DFT results

| compound | space group | system | functional | result | lab value |
|---|---|---|---|---|---|
| C₆N₁₂O₁₆ | P2₁/c, no. 14 | at a pressure of 2 GPa | r2SCAN+D3(BJ) | volume 10.6 Å³/atom | C6N12O16 (P21/c) at ambient pressure: volume = 12.14 Å³/atom (298 K, diffraction) |
| MgGeTe₂ | P4/mmm, no. 123 | - | DFT (r2SCAN) | lattice constant a 4.223 Å; lattice constant c 5.926 Å; density 5.533 g/cm³; mean distance to the nearest neighbour 2.963 Å | - |
| CuAg₂BaF₈ | I-4, no. 82 | - | DFT (r2SCAN) | volume 13.9 Å³/atom | - |
| Al₄Ni₅Mo | P4/mmm, no. 123 | +1% (001) biaxial strain | DFT (PBEsol) | density of states within about 0.2 eV of the Fermi level 0.625 states/eV per atom; energy relative to the unstrained cell 0.847 meV/atom; mean in-plane stress, positive in tension 1.476 GPa | - |